Simulation summary

At the DFT-LDA level, β-oxygen (O) shows a V/N of 14.0 Å^3/atom. At the HSE06+D3 level, CB4Cl6O (space group R3m) shows a V/N of 23.0 Å^3/atom. Experiment gives it a volume of 22.69 Å³/atom (292 K, diffraction). According to r2SCAN meta-GGA, Rh3V2 (space group Immm) has a V/N of 13.6 Å^3/atom. At the AM05 level, TlRb2Cl5 (space group I4mm) shows a V/N of 36.1 Å^3/atom. At the vdW-DF-cx level, PNO2F6 (space group C2/m) (at 1 GPa) shows a V/N of 10.8 Å^3/atom. At the EAM (force field) level, Co2ZrMg (space group Fm-3m) (+4.5% biaxial strain in the (110) plane) shows a V/N of 16.8 Å^3/atom. According to r2SCAN meta-GGA, NiTi3Ge2Si2 (space group Pmm2) has a V/N of 14.8 Å^3/atom. At the DFT (PBEsol) level, La4Mg4N4SO3 (space group Cm) (+4.5% biaxial strain in the (001) plane) shows a V/N of 17.5 Å^3/atom. At the MACE-MPA-0 (machine-learned potential) level, Ge7S5Se2 (space group C2/m) shows a V/N of 21.0 Å^3/atom. According to TPSS, PbCoIrMn (space group F-43m) has a V/N of 15.2 Å^3/atom. At the GFN1-xTB (tight binding) level, γ-CuBr shows a V/N of 24.5 Å^3/atom. Experimentally, it has a volume of 23.03 Å³/atom (diffraction). At the LAK level, SnPb3O (space group Pm-3m) shows a V/N of 27.9 Å^3/atom. At the r2SCAN meta-GGA level, Ga2Cu4AgLiS8 (space group Amm2) (-2% biaxial strain in the (010) plane) shows a V/N of 18.5 Å^3/atom. At the r²SCAN+D3(BJ) level, BiIn (space group P-6m2) (+1% uniaxial strain along [0001]) shows a V/N of 29.2 Å^3/atom. In the lab, unstrained BiIn (P4/nmm) shows a volume of 29.88 Å³/atom (diffraction). According to MACE-MPA-0 (machine-learned potential), ordered In0.8Ga0.2N (space group I4/m) (-0.8% uniaxial strain along [100]) has a V/N of 12.3 Å^3/atom. According to LDA+SOC, TaS2 (space group Fmm2) (started as Cmm2) has a V/N of 18.5 Å^3/atom. Experimentally, TaS2 (P63/mmc) has a volume of 19.18 Å³/atom (diffraction). According to DFT (PBEsol), Sc10Sb3As5Te2 (space group Amm2) has a V/N of 22.2 Å^3/atom. According to MEAM (force field), Cr3FeCo4 (space group Pmm2) has a V/N of 11.4 Å^3/atom. According to r2SCAN meta-GGA, MgSn2O3 (space group Pmn21) (+1% biaxial strain in the (001) plane) has a V/N of 19.4 Å^3/atom. According to EAM (force field), ordered Zr0.5Ti0.5Pt5 (space group C2/m) has a V/N of 15.9 Å^3/atom. At the HSE06 hybrid DFT level, AgCuZnSiTe4 (space group I-4) shows a V/N of 28.5 Å^3/atom. According to DFT-LDA, C3H9In (space group P42/n) (at 3 GPa) has a V/N of 7.8 Å^3/atom. Measurements on C3H9In (P42/n) at ambient pressure find a volume of 10.27 Å³/atom (100 K, diffraction). According to HSE06+D3, C8H9NS (space group P-1) has a V/N of 10.3 Å^3/atom. At the EAM (force field) level, Ni5PtCoFe (space group Pmm2) shows a V/N of 11.2 Å^3/atom.